tetragonal K3Zn2F7 [I4/mmm, no. 139]
functional: r2SCAN
electronic permittivity: 2.16
lowest optical vibration at Γ: 65 cm⁻¹
highest vibration at Γ, with the longitudinal shift: 484 cm⁻¹

rhombohedral RbCl3 [R-3m, no. 166]
functional: r2SCAN
electronic permittivity: 3.28

orthorhombic Na2CdSiO4 [Pmn21, no. 31]
functional: r2SCAN
electronic permittivity: 2.78
lowest optical vibration at Γ: 64 cm⁻¹
highest vibration at Γ, with the longitudinal shift: 967 cm⁻¹

orthorhombic AlPO4 (aluminum phosphate) [C2221, no. 20]
functional: r2SCAN
electronic permittivity: 2.23
experiment: AlPO4 (P3221): electronic permittivity 2.32 (in the basal plane, optical value quoted from Weber's handbook)

hexagonal NaNbSe2 [P63/mmc, no. 194]
functional: r2SCAN
electronic permittivity: 11.74
lowest optical vibration at Γ: 42 cm⁻¹
highest vibration at Γ, with the longitudinal shift: 310 cm⁻¹

NaAlO2 [I-42d]
functional: r2SCAN
electronic permittivity: 2.52
lowest optical vibration at Γ: 145 cm⁻¹
highest vibration at Γ, with the longitudinal shift: 918 cm⁻¹
mean frequency of the polar vibrations: 203 cm⁻¹

trigonal PbGe2Br3Cl3 [P3, no. 143]
functional: r2SCAN
electronic permittivity: 4.71

SrNb2O6 [Pmc21]
functional: r2SCAN
electronic permittivity: 5.13
lowest optical vibration at Γ: -40 cm⁻¹
highest vibration at Γ, with the longitudinal shift: 965 cm⁻¹

tetragonal LiScSe2 [I41/amd, no. 141]
functional: r2SCAN
electronic permittivity: 7.83

wurtz-stannite Cu2HgSiSe4
functional: r2SCAN
electronic permittivity: 10.51
lowest optical vibration at Γ: 28 cm⁻¹
highest vibration at Γ, with the longitudinal shift: 417 cm⁻¹

orthorhombic K2NaCl3 [Cmmm, no. 65]
functional: r2SCAN
electronic permittivity: 2.29
lowest optical vibration: 35 cm⁻¹
highest vibration at Γ, with the longitudinal shift: 234 cm⁻¹
frequency of Na in step with its own copies: 100 cm⁻¹

wurtz-kesterite copper zinc germanium sulfide
functional: r2SCAN
electronic permittivity: 7.79
experiment: Cu2ZnGeS4 (phase not stated): electronic permittivity 6.3 (Sellmeier extrapolation to infinite wavelength, spectroscopic ellipsometry)